Compound & Symmetry & System & Theory & Remark & ΔE$_f$ [eV atom⁻¹] & expt. \\
\hline
MgZn2Al2Si3N8 & Pm & - & r2SCAN meta-GGA & doubtful: it includes the strain energy of another functional's geometry & -1.1 & - \\
NiCo$_4$Y & Cmmm & - & GGA-PBEsol & - & -0.1 & - \\
ZrTi3Si4 & Pm & - & GGA-PBEsol & - & -0.9 & - \\
SiGe & C2/c & - & GGA-PBEsol & - & 0.0 & - \\
Sr3AsBr3 & Pm-3m & - & LAK & - & -2.2 & - \\
Ge$_2$SSe & P2$_1$/m & - & SevenNet-l3i5 (machine-learned potential) & doubtful: it includes the strain energy of another functional's geometry & -0.2 & - \\
PbSrBa$_2$O & P4/mmm & - & r2SCAN meta-GGA & - & -1.6 & - \\
boron monoarsenide (BAs) & P6$_3$/mmc & freestanding sheet, 1-layer slab & PET-OMat-S (machine-learned potential) & doubtful: it includes the strain energy of another functional's geometry & 0.4 & - \\
CrAsS$_4$ & - & freestanding sheet & GGA-PBE & not the ground state; doubtful: it includes the strain energy of another functional's geometry & -0.3 & - \\
V5CrSi2 & P-4m2 & - & DFT-LDA & doubtful: it includes the strain energy of another functional's geometry & -0.5 & - \\
Bi3SbS3Te3 & Cm & - & PBE+D3(BJ) & - & -0.3 & - \\
TaCu$_3$Se$_3$S & R3m & - & GGA-PBEsol & - & -0.5 & - \\
wurtzite indium(III) arsenide & P6$_3$mc & - & GGA-PBE & - & -0.2 & InAs (F-43m): formation enthalpy = -58.6 kJ/mol, or -0.304 eV/atom (298 K) \\
beta-trisilicon tetranitride & - & - & GGA-PBEsol & doubtful: it includes the strain energy of another functional's geometry & -1.4 & formation enthalpy = -828 kJ/mol (powder, 298.15 K, fluorine combustion calorimetry) \\
WMoS2Se2 & Pm & sheet, 1 layer & r2SCAN+D3(BJ) & - & -0.8 & - \\
NbTaNa$_2$O$_6$ & R3 & - & GGA-PBE & - & -2.6 & - \\
manganese disulphide (MnS$_2$) & P-1 & freestanding sheet, 1-layer slab & SevenNet-0+D3(BJ) (machine-learned potential) & doubtful & -0.6 & - \\
Li3Al2GaO6 & C2/m & - & r2SCAN+D3(BJ)-ATM & - & -2.7 & - \\
AgCsF$_3$ perovskite & - & - & GGA-PBE & - & -1.9 & - \\
Zr$_2$O$_2$STe & P2$_1$ & - & DFT-LDA & - & -2.5 & - \\
Na$_6$SbBi & P-6m2 & - & GGA-PBEsol & - & -0.4 & - \\
W4SeTe7 & Pm & - & rev-vdW-DF2 & - & 0.0 & - \\
Sc3In2N5 & C2/m & - & PET-OMat-S+D3(BJ) (machine-learned potential) & - & -1.2 & - \\
Sn$_2$Pb$_4$S$_4$TeSe & C2 & - & GGA-PBEsol & - & -0.5 & - \\